Simulation summary

Q: What does DFT-PBEsol give for cadmium telluride (uniaxial strain ε = +1.2% along [001])?
A: The strain energy per atom is 0.354 meV/atom and the uniaxial tensile stress (negative in compression) is 0.307 GPa.

Task: estimate the TPSS result for Y2InN3 (space group P-3m1) (remark: doubtful).
Answer: direction-averaged hole mass mh (harmonic mean) 0.563 m0

Task: estimate the DFT-PBEsol result for tetragonal lead titanate (space group P4mm) (under biaxial strain of +2% in the (110) plane).
Answer: unit-cell parameter a 3.895 angstrom, c lattice constant 4.274 angstrom, ρ_calc 7.766 g cm⁻³, mean NN distance 1.998 angstrom, min. Pb–1NN distance 2.499 angstrom and maximum distance from Pb to its first-shell neighbors 2.853 angstrom
In experiments on unstrained PbTiO3 (P4mm), the density is 7.9 g/cm³ (single crystal). In experiments on unstrained PbTiO3 (tetragonal perovskite, P4mm), a = 3.903, c = 4.154 Å (293 K).

Q: What does MACE-MPA-0 (machine-learned potential) give for MgZn2O3 (space group Cm) (under biaxial strain of +2.4% in the (100) plane)?
A: The atomic volume is 13 Å³ per atom.

Q: What does SevenNet-l3i5 (machine-learned potential) give for SnSiO4 (space group Cmmm)?
A: The atomic volume is 10 Å³ per atom.

Task: estimate the DFT-PBEsol result for Ba2CaAs2 (space group Cmc2_1) (under biaxial strain of +2.4% in the (001) plane).
Answer: maximum distance from Ca to its first-shell neighbors 3.032 angstrom and strain perpendicular to the (001) plane -2.719 %

Q: What does r2SCAN+SOC give for InTaSe4 (space group Cmmm) (using the BiTaSe4 cell parameters)?
A: The DOS near EF (about ±0.2 eV) is 0.183 states/eV per atom.

Q: What does DFT-PBE give for Hg5Se2Te3 (space group R3m) (under biaxial strain of +1% in the (001) plane)?
A: The atomic volume is 35 Å³ per atom.

Task: estimate the DFT-PBEsol result for cesium manganese chloride (space group R-3m) (uniaxial strain ε = +1.5% along [1-100]) (remark: not the ground state).
Answer: atomic volume 27 Å³ per atom
As measured, unstrained CsMnCl3 (R-3m) has a volume of 27.94 Å³/atom (diffraction).

Task: estimate the DFT-PBE result for PtNi3Al4 (space group P4/mmm) (under biaxial strain of +1% in the (100) plane).
Answer: DOS near EF (about ±0.2 eV) 0.403 states/eV per atom, strain energy per atom 1.119 meV/atom and average in-plane normal stress (+ tensile, − compressive) 1.266 GPa

Q: What does CHGNet 0.3.0+D3(BJ) (machine-learned potential) give for AlB3N4 (space group Pmm2) (at 3 GPa)?
A: The atomic volume is 9 Å³ per atom.

Q: What does DFT-PBE give for matlockite-type BaFCl (space group P4/nmm) (under biaxial strain of +2.4% in the (001) plane)?
A: The atomic volume is 24 Å³ per atom.
As measured, unstrained BaFCl (P4/nmm) has a volume of 23.25 Å³/atom (diffraction).

Task: estimate the r2SCAN+D3(BJ) result for Sb3B5N8 (space group P3m1).
Answer: DOS near EF (about ±0.4 eV) 0.081 states/eV per atom

Q: What does DFT-PBEsol give for ZrTi2VC4 (space group Pmmm) (under biaxial strain of -2.4% in the (001) plane)?
A: The DOS near EF (about ±0.2 eV) is 0.308 states/eV per atom.

Q: What does MS2 give for MnNiInSn (space group F-43m)?
A: The calculated VBM–CBM gap is 0.0 eV.

Task: estimate the PBE+D3 result for a sheet of Al2SeS.
Answer: calculated minimum vertical band gap 2.684 eV